First-principles data

Compound & Symmetry & System & Method & Remark & Result & experiment \\
\hline
Cl$_6$CsNaSn$_2$ & P4/mmm, tetragonal & - & PET-OMat-S (machine-learned potential) & - & formation enthalpy -1.5 eV/atom & - \\
fcc elemental ruthenium & - & - & SCAN & - & DOS near E$_F$ (about ±0.2 eV) 1.005 states/eV per atom; mean Fermi speed 7.141 10⁵ m/s & - \\
As$_2$I$_2$SnZr & P2/m, monoclinic & ε$_{biax}$ = +1% in the (100) plane & PBE+D3(BJ) & - & cell volume per atom 30 Å^3/atom & - \\
Ni3AgN & Pm-3m & - & PET-OMat-S (machine-learned potential) & - & elastic modulus C$_{44}$ 54.91 GPa; highest Gamma-point phonon wavenumber of the calculated cell 539.4 cm⁻¹; Poisson's ratio (Voigt–Reuss–Hill average) 0.347; isotropic aggregate V$_P$ 5.519 km/s; transverse sound velocity v$_t$ of the polycrystalline aggregate 2.668 km/s; Debye temperature (elastic) 399.7 K & - \\
Ge$_2$La$_2$Mn$_3$Si$_4$ & Cmcm, orthorhombic & - & DFT (PBE) & - & cell volume per atom 19 Å^3/atom & - \\
HfZrO$_4$ (hafnium zirconate) & P4/mmm, tetragonal & at 2 gigapascals & HSE06@PBE & - & calculated minimum direct energy gap 5.244 eV & - \\
NbWMo2S8 & P-6m2 & at 0.5 GPa & PBE+D3(BJ) & - & cell volume per atom 17 Å^3/atom & - \\
Al$_2$AuBi$_2$ & C2/c, monoclinic & - & DFT (PBEsol) & - & DOS near E$_F$ (about ±0.2 eV) 0.355 states/eV per atom & - \\
La$_2$O$_6$TiZn & R$\bar{3}$, rhombohedral & - & r2SCAN meta-GGA & - & formation enthalpy -3.3 eV/atom & - \\
MnNi$_2$Pt & Pmm2, orthorhombic & - & DFT (PBEsol) & - & distance from Mn to its farthest first-shell neighbor 2.699 angstrom & - \\
LiScF$_4$ (lithium scandium tetrafluoride) & R$\bar{3}$m, rhombohedral & at 2.5 gigapascals & DFT (PBE) & - & volume change -3.732 % & - \\
BaCrSb$_2$ & I4/mmm, tetragonal & at 4 gigapascals & DFT (PBE) & - & a-axis lattice constant 4.286 angstrom; c-axis length 24.23 angstrom; crystal density 6.459 g/cm^3; mean nearest-neighbour (NN) spacing 2.968 angstrom; shortest bond length from Sb to its first coordination sphere 2.703 angstrom; distance from Sb to its farthest first-shell neighbor 3.030 angstrom & - \\
CNNbTa & P4/mmm, tetragonal & ε$_{biax}$ = +2.4% in the (001) plane & DFT (PBE) & - & cell volume per atom 11 Å^3/atom & - \\
N$_8$Sn$_3$Zr$_3$ & R$\bar{3}$m, rhombohedral & - & PET-OMat-S (machine-learned potential) & - & modulus of rigidity (Hill average) 83.22 GPa; E$_{Hill}$ 214.9 GPa; elastic modulus C$_{11}$ 292.2 GPa; elastic modulus C$_{12}$ 121.0 GPa; elastic modulus C$_{13}$ 105.7 GPa; elastic modulus C$_{33}$ 295.1 GPa & - \\
rock-salt scandium monoantimonide & Fm$\bar{3}$m, cubic & +2% uniaxial deformation along [001] & SevenNet-0 (machine-learned potential) & - & cell volume per atom 26 Å^3/atom & unstrained ScSb (Fm-3m): volume = 25.05 Å³/atom (diffraction) \\
GaN$_2$Sc & R$\bar{3}$m, rhombohedral & - & r2SCAN meta-GGA & - & cell volume per atom 10 Å^3/atom & - \\
In3AlSb4 & Cm & +2% biaxial strain in the (010) plane & r2SCAN meta-GGA & - & a-axis lattice constant 30.52 angstrom; unit-cell edge length b 4.521 angstrom; c-axis length 8.060 angstrom; crystal density 5.146 g/cm^3; mean nearest-neighbour (NN) spacing 2.784 angstrom; shortest bond length from Sb to its first coordination sphere 2.721 angstrom & - \\
MoSSe & - & isolated sheet, -1.5% equibiaxial in-plane strain & r2SCAN meta-GGA & - & lowest q = 0 optical phonon frequency ν$_{opt}$ (minus sign if imaginary) 135.5 cm⁻¹ & - \\
PbCa2F6 & P-3m1 & - & PET-MAD-S 1.6 (machine-learned potential) & - & elastic modulus C$_{44}$ 38.80 GPa & - \\
GeBi3SbTe7 & P3m1 & +1.5% biaxial strain in the (0001) plane & HSE06@PBE & doubtful: the step to a band edge, which was taken from another method's bands, may not hold here & calculated bandgap 0.4 eV & - \\
AlN$_2$Y & R3m, rhombohedral & - & DFT (PBEsol) & - & cell volume per atom 14 Å^3/atom & - \\
Ba$_2$O$_6$ScTa & Pmm2, orthorhombic & - & DFT (PBE) & doubtful & conduction-band effective mass 0.62 m0 & - \\
AlKO$_6$Zr$_2$ & Amm2, orthorhombic & input geometry with Cm symmetry & DFT (PBEsol) & - & cell volume per atom 18 Å^3/atom & - \\
hexagonal GaInO$_3$ & P6$_3$/mmc, hexagonal & - & DFT (PBEsol) & - & a-axis lattice constant 3.329 angstrom; c-axis length 12.06 angstrom; crystal density 6.672 g/cm^3; mean nearest-neighbour (NN) spacing 1.992 angstrom & a = 3.31, c = 12.039 Å (database record of J. Inorg. Nucl. Chem. 30) \\